Simulation summary

- Ca2PtZn [P21/m]: r2SCAN imaginary part of the interband dielectric function at 3 eV 5.6, imaginary part of the interband dielectric function at 5 eV 4.5
- LaCo₃Zn₂ [P6/mmm, No. 191]: r2SCAN La-5d N(E_F) per eV per La atom 0.53, La-4f N(E_F) per eV per La atom 0.079, Co-3d N(E_F) per eV per Co atom 0.36, Zn-3d N(E_F) per eV per Zn atom 0.008
- NaLuPd₂F₈ [I422, No. 97]: r2SCAN E_f -2.7 eV/atom
- CaMoO₃ [P1̄, No. 2]: HSE06 calculated E_g (direct) 1.39 eV
- MgTi₄Pt₅ [P4/mmm, No. 123]: r2SCAN highest spin moment in any atom-centred sphere 0.62 Bohr magnetons
- Sr₃Pd₂Ag₄ [C2/m, No. 12]: r2SCAN Sr-4d N(E_F) per eV per Sr atom 0.37, Pd-4d N(E_F) per eV per Pd atom 0.14, Ag-4d N(E_F) per eV per Ag atom 0.032
- Bi₂CmO₄I [P4/mmm, No. 123]: r2SCAN minimum bismuth–oxygen bond distance d_min 2.25 Å, minimum Cm–O interatomic distance 2.46 Å, minimum bismuth–iodine bond distance d_min 3.66 Å
- Sc₆N₅ [C2/m, No. 12]: r2SCAN imaginary part of the interband dielectric function at 3 eV 4.6, imaginary part of the interband dielectric function at 5 eV 5.1
- TaV₃C₂As₂ [P3m1, No. 156]: r2SCAN L* value 77, a* (CIELAB colour) -1, b* value 9, chroma (C*_ab) 9
- Hf₄Pd₁₅Al [P4/mmm, No. 123]: r2SCAN Hf-5d N(E_F) per eV per Hf atom 0.11, Pd-4d N(E_F) per eV per Pd atom 0.025, Al-3p N(E_F) per eV per Al atom 0.15
- C₁₂H₁₇NS [P2₁, No. 4]: r2SCAN+rVV10 shifted to the HSE06 gap threshold energy for direct absorption of 1 per micrometer 4.48 eV, calculated optical absorption onset relative to E_g 0.03 eV, threshold energy for direct absorption of 10 per micrometer 4.50 eV, optical absorption coefficient for vertical transitions at a wavelength of 589 nm 0.00 per μm, maximum theoretical PV efficiency for a 0.5-micrometer-thick absorber (direct absorption only) 0.0 %
- CoIrAs₆ [C2/m, No. 12]: r2SCAN V/N 18 Å³ per atom
- SrIr₂Sn₂ [P4/nmm, No. 129]: r2SCAN imaginary part of the interband dielectric function at 0.5 eV 58, imaginary part of the interband dielectric function at 0.75 eV 54, imaginary part of the interband dielectric function at 1 eV 37, imaginary part of the interband dielectric function at 1.25 eV 30, imaginary part of the interband dielectric function at 1.5 eV 25, imaginary part of the interband dielectric function at 2 eV 14
- Sr₂ZnGe₃ [Fmmm, No. 69]: r2SCAN L* value 68, a* (CIELAB colour) -1, b* value -9, chroma (C*_ab) 9
- CsLuBeSe3 [Cmcm]: r2SCAN + spin-orbit coupling r2SCAN E_g w/ SOC 2.44 eV
- PbMn₅Cl₁₂ [C2/m, No. 12]: HSE06 calculated E_g^SOC 4.42 eV
- CaP₂S₆ [C2/c, No. 15]: r2SCAN Pugh's ductility index (B/G) 2.33, longitudinal speed of sound 4.19 km/s, sound velocity v_T (shear mode) 2.19 km/s, mean acoustic wave velocity 2.45 km/s, Debye temp. 253 K, κ_ph,min 0.58 W/mK
- Au₅Sn₂Sb₂ [C2/m, No. 12]: r2SCAN+rVV10 E_f 0.0 eV/atom
- BaLaAgSe₃ [Pnma, No. 62]: HSE06 calculated E_g (direct) 2.04 eV, calculated E_g^SOC 2.01 eV
- LaHfO₂N [I2₁2₁2₁, No. 24]: HSE06 calculated electronic band gap 3.5 eV [experiment: LaHfO2N (Pnma): band gap 3.35 eV]
- Mg₅Rh₂AgBi₂ [P4/mbm, No. 127]: r2SCAN hyperbolic spectral bandwidth Δ(ħω) 0.00 eV, average interband dielectric loss factor ε″ over the 800–2500 nm band 54
- Ra₂PdH₆ [Cmce, No. 64]: r2SCAN m_e* along c 0.37 m_e, effective electron mass in the b direction 0.55 m_e, a-axis electron effective mass 0.78 m_e
- TiNbSi₂Sb₂ [P4mm, No. 99]: r2SCAN modulus of the niobium nuclear quadrupole coupling e²Qq/h 37.9 MHz, highest-frequency Nb NQR line 6.32 MHz, silicon electric field gradient (V_zz) -4.76 ×10²¹ V/m², EFG asymmetry parameter η at the Si site 0.11
- Ga2TeSe2 [Cc]: r2SCAN r2SCAN band gap without spin-orbit coupling 1.46 eV
- MgAgSn [I4/mmm, No. 139]: r2SCAN magnesium electric field gradient (V_zz) 0.11 ×10²¹ V/m², EFG asymmetry parameter η at the Mg site 0.00, modulus of the magnesium nuclear quadrupole coupling e²Qq/h 0.546 MHz, highest-frequency Mg NQR line 0.164 MHz, silver electric field gradient (V_zz) 0.97 ×10²¹ V/m², EFG asymmetry parameter η at the Ag site 0.00
- NaLaPo₂ [R3̄m, No. 166]: r2SCAN+rVV10 EFG asymmetry parameter η at the Po site 0.00
- C30H32N2O2S2Si2 [P-1]: r2SCAN+rVV10 oxygen electric field gradient (V_zz) 17.2 ×10²¹ V/m², EFG asymmetry parameter η at the O site 0.65, modulus of the oxygen nuclear quadrupole coupling e²Qq/h 10.7 MHz, highest-frequency O NQR line 2.99 MHz, sulfur electric field gradient (V_zz) 16.3 ×10²¹ V/m², EFG asymmetry parameter η at the S site 0.59
- Rb₂TiO₃ [Cmcm, No. 63]: r2SCAN + spin-orbit coupling valence-band spin splitting 0.00 meV, valence-band spin-splitting strength α_v 0.00 eV Å, SOC-induced conduction-band spin splitting 0.00 meV, k-linear conduction-band spin-splitting coefficient 0.00 eV Å
- GdNi₂SiH [Cmcm, No. 63]: r2SCAN Bader partial charge averaged over Gd sites 1.59 e, Bader partial charge averaged over Ni sites -0.47 e, Bader partial charge averaged over Si sites -0.17 e, Bader partial charge averaged over H sites -0.47 e
- HfNbCAs [P6̄m2, No. 187]: r2SCAN n(Hf 5d) per atom summed over filled states 3.0, n(Nb 4d) per atom summed over filled states 4.1, centroid of the occupied Nb 4d PDOS (E_F = 0) -3.29 eV, n(C 2p) per atom summed over filled states 3.3, centroid of the occupied C 2p PDOS (E_F = 0) -3.95 eV, n(As 4s) per atom summed over filled states 1.5
- Hf₂NbMo₃ [R3̄m, No. 166]: r2SCAN V/N 18 Å³ per atom
- tetragonal Na3PS4 [P-421c]: r2SCAN mean atoms-in-molecules (AIM) basin volume for Na 9.9 Å^3, mean atoms-in-molecules (AIM) basin volume for P 10.3 Å^3, mean atoms-in-molecules (AIM) basin volume for S 32.7 Å^3